Simulation summary

Formula	Symmetry	System	observed	Functional	Remark	Result
ZnO (zinc oxide)	-	-	volume 11.80 Å³/atom (diffraction)	AM05	-	mean atomic volume 11.8 Å³ per atom
monoclinic NaSbS2	C2/c	-	NaSbS2 (P-1): volume 23.95 Å³/atom (diffraction)	optB86b-vdW	-	mean atomic volume 23.6 Å³ per atom
orthorhombic PdSe2	Pbca	r2SCAN-optimized structure	band gap 0.5 eV (layered pentagonal, optical transmission and reflection)	G0W0@r2SCAN	-	computed E_gap 0.84 eV
double perovskite Ba2NiWO6	-	-	-	revTPSS	-	heat of formation -2.36 eV atom⁻¹
NaCl-type SrTe	-	-	-	DFT (PBE)	-	heat of formation -1.75 eV atom⁻¹
Cd4As2I3	Pa-3	using the r2SCAN-rVV10 relaxed structure	-	HSE06 hybrid DFT	-	computed E_gap 2.21 eV
CsGdHgSe3	Cmcm	-	band gap 2.54 eV (orthorhombic, single crystal, (010) face)	HSE06+D3	-	computed E_gap 2.42 eV
KOH	P21/c	-	KOH (P21/m): formation enthalpy -424.7 kJ/mol, or -1.467 eV/atom (298 K)	SCAN	-	heat of formation -1.47 eV atom⁻¹
vacancy-ordered double perovskite Cs2TeBr6	Fm-3m	-	volume 35.71 Å³/atom (diffraction)	DFT (PBEsol)	-	mean atomic volume 35.7 Å³ per atom
scheelite-type PbMoO4	-	-	-	revPBE	-	electronic dielectric constant 4.85
CaNb2O6 (calcium niobium oxide)	Pbcn	r2SCAN-optimized structure	-	r2SCANh	-	computed E_gap 5.09 eV
LiGaS2	Pna21	-	band gap 4.15 eV	HSE06 hybrid DFT	-	computed E_gap 4.23 eV
Ta2NiS5 (tantalum nickel sulfide)	Cmcm	-	-	B3LYP	it relaxed far from the starting structure	mean atomic volume 36.1 Å³ per atom
Cr5B3 (chromium boride)	I4/mcm	-	formation enthalpy -248.9 kJ/mol (tetragonal, 298 K)	BEEF-vdW	-	heat of formation -0.40 eV atom⁻¹
BaGa4Se7 (barium gallium selenide)	Pc	using the r2SCAN-rVV10 relaxed structure	band gap 2.64 eV	G0W0@HSE06	-	computed E_gap 3.24 eV
cubic Ba2YTaO6	-	-	-	r2SCAN+D3	-	electronic dielectric constant 4.26